Ag$_3$InGa$_2$Se$_6$ (silver indium gallium selenide) (I$\bar{4}$) was studied in HSE06, where its highest Γ-point phonon frequency without LO–TO splitting (HSE06) equals 255 cm-1.
Within HSE06, Cu$_5$O$_{10}$As$_2$ (P$\bar{1}$) is found to have a highest Γ-point phonon frequency without LO–TO splitting (HSE06) of 870 cm-1, an absolute Raman efficiency of the dominant line above 50 cm⁻¹ at the HSE06 level of 157.6 10⁻⁹ per cm and steradian, a HSE06 Raman efficiency summed over all non-longitudinal modes above 50 cm⁻¹ of 819.9 10⁻⁹ per cm and steradian and a HSE06 area fraction of the strongest peak in the Raman spectrum of 19 %.
Within HSE06, NaLuS$_2$ (sodium lutetium sulfide) (R$\bar{3}$m) is found to have a highest Γ-point phonon frequency without LO–TO splitting (HSE06) of 287 cm-1, an absolute Raman efficiency of the dominant line above 50 cm⁻¹ at the HSE06 level of 132.1 10⁻⁹ per cm and steradian, a HSE06 Raman efficiency summed over all non-longitudinal modes above 50 cm⁻¹ of 197.5 10⁻⁹ per cm and steradian, a HSE06 area fraction of the strongest peak in the Raman spectrum of 67 % and a dominant Raman peak frequency from the HSE06 hybrid functional of 219 cm-1.
orthorhombic CaTiO3 (Pnma) was studied in HSE06, where its highest Γ-point phonon frequency without LO–TO splitting (HSE06) equals 834 cm-1.
HfZr$_2$Se$_6$ (hafnium zirconium selenide) (P$\bar{3}$m1) was studied in HSE06+D3, where its highest Γ-point phonon frequency without LO–TO splitting (HSE06) equals 284 cm-1, its HSE06 intensity of the strongest IR band as a share of the total IR intensity equals 65 %, its HSE06 integrated intensity of the strongest infrared band equals 3013 km/mol per formula unit, its total IR intensity per unit volume (HSE06) equals 21.83 km/mol per Å³ and its frequency ω of the mode with the highest IR intensity at the HSE06 level equals 126 cm-1.
Mn$_3$TeO$_6$ (R$\bar{3}$) was studied in HSE06, where its highest Γ-point phonon frequency without LO–TO splitting (HSE06) equals 736 cm-1, its HSE06 integrated intensity of the strongest infrared band equals 1671 km/mol per formula unit, its total IR intensity per unit volume (HSE06) equals 51.69 km/mol per Å³, its HSE06 intensity of the strongest IR band as a share of the total IR intensity equals 27 % and its frequency ω of the mode with the highest IR intensity at the HSE06 level equals 392 cm-1.
La$_2$CoMnO$_6$ (lanthanum cobalt manganese oxide) (C2/m) was studied in HSE06, where its highest Γ-point phonon frequency without LO–TO splitting (HSE06) equals 679 cm-1, its HSE06 integrated intensity of the strongest infrared band equals 1314 km/mol per formula unit, its total IR intensity per unit volume (HSE06) equals 84.36 km/mol per Å³ and its HSE06 intensity of the strongest IR band as a share of the total IR intensity equals 13 %. Experimentally, La2CoMnO6 (P21/c) has a highest zone-centre phonon of 646 cm⁻¹ (polycrystal, 300 K, Raman).
Within HSE06, ZnNbO3F (P21/m) is found to have a highest Γ-point phonon frequency without LO–TO splitting (HSE06) of 962 cm-1.
N-phase NbNaO$_3$ was studied in HSE06, where its highest Γ-point phonon frequency without LO–TO splitting (HSE06) equals 942 cm-1, its HSE06 integrated intensity of the strongest infrared band equals 2662 km/mol per formula unit, its total IR intensity per unit volume (HSE06) equals 139.53 km/mol per Å³, its HSE06 intensity of the strongest IR band as a share of the total IR intensity equals 32 % and its frequency ω of the mode with the highest IR intensity at the HSE06 level equals 559 cm-1.
InSbS (Pnma) was studied in HSE06+D3 (remark: relaxed again to a volume 9% smaller than its try's), where its highest Γ-point phonon frequency without LO–TO splitting (HSE06) equals 290 cm-1, its absolute Raman efficiency of the dominant line above 50 cm⁻¹ at the HSE06 level equals 11354.0 10⁻⁹ per cm and steradian, its HSE06 area fraction of the strongest peak in the Raman spectrum equals 23 % and its HSE06 Raman efficiency summed over all non-longitudinal modes above 50 cm⁻¹ equals 48660.5 10⁻⁹ per cm and steradian.
Within HSE06, chalcopyrite GaCuS$_2$ (I$\bar{4}$2d) is found to have a highest Γ-point phonon frequency without LO–TO splitting (HSE06) of 364 cm-1, an absolute Raman efficiency of the dominant line in the 150 to 450 cm⁻¹ window at the HSE06 level of 2008.7 10⁻⁹ per cm and steradian, a HSE06-calculated total Raman efficiency S$_{tot}$ in the 150–450 cm⁻¹ window without LO lines of 3077.6 10⁻⁹ per cm and steradian, an area of the most intense Raman band in the 150–450 cm⁻¹ range as a percentage of the full-spectrum area (HSE06) of 64 % and a dominant Raman peak position (HSE06, 150–450 cm⁻¹ window) of 309 cm-1. As measured, it has a highest zone-centre phonon of 372 cm⁻¹ (chalcopyrite, Raman spectroscopy).
PdGeF$_6$ (R$\bar{3}$) was studied in HSE06, where its highest Γ-point phonon frequency without LO–TO splitting (HSE06) equals 652 cm-1, its HSE06 integrated intensity of the strongest infrared band equals 937 km/mol per formula unit, its total IR intensity per unit volume (HSE06) equals 21.36 km/mol per Å³, its HSE06 intensity of the strongest IR band as a share of the total IR intensity equals 41 % and its frequency ω of the mode with the highest IR intensity at the HSE06 level equals 577 cm-1.
Suzuki-type CdNa$_6$Cl$_8$ was studied in HSE06, where its highest Γ-point phonon frequency without LO–TO splitting (HSE06) equals 215 cm-1, its HSE06 integrated intensity of the strongest infrared band equals 1814 km/mol per formula unit, its total IR intensity per unit volume (HSE06) equals 5.17 km/mol per Å³, its HSE06 intensity of the strongest IR band as a share of the total IR intensity equals 97 % and its frequency ω of the mode with the highest IR intensity at the HSE06 level equals 156 cm-1.
PbSiO$_4$ (I$\bar{4}$) was studied in HSE06, where its highest Γ-point phonon frequency without LO–TO splitting (HSE06) equals 923 cm-1, its HSE06 integrated intensity of the strongest infrared band equals 2365 km/mol per formula unit, its total IR intensity per unit volume (HSE06) equals 41.81 km/mol per Å³, its HSE06 intensity of the strongest IR band as a share of the total IR intensity equals 51 % and its frequency ω of the mode with the highest IR intensity at the HSE06 level equals 923 cm-1.
Within HSE06, RuSbS (P2$_1$/c) is found to have a highest Γ-point phonon frequency without LO–TO splitting (HSE06) of 429 cm-1, an absolute Raman efficiency of the dominant line in the 150 to 450 cm⁻¹ window at the HSE06 level of 3881.4 10⁻⁹ per cm and steradian, a HSE06-calculated total Raman efficiency S$_{tot}$ in the 150–450 cm⁻¹ window without LO lines of 13721.1 10⁻⁹ per cm and steradian and an area of the most intense Raman band in the 150–450 cm⁻¹ range as a percentage of the full-spectrum area (HSE06) of 25 %.
Sb$_4$Se$_3$ (Pnma) was studied in HSE06+D3, where its highest Γ-point phonon frequency without LO–TO splitting (HSE06) equals 225 cm-1, its HSE06 intensity of the strongest IR band as a share of the total IR intensity equals 16 %, its HSE06 integrated intensity of the strongest infrared band equals 198 km/mol per formula unit and its total IR intensity per unit volume (HSE06) equals 6.02 km/mol per Å³.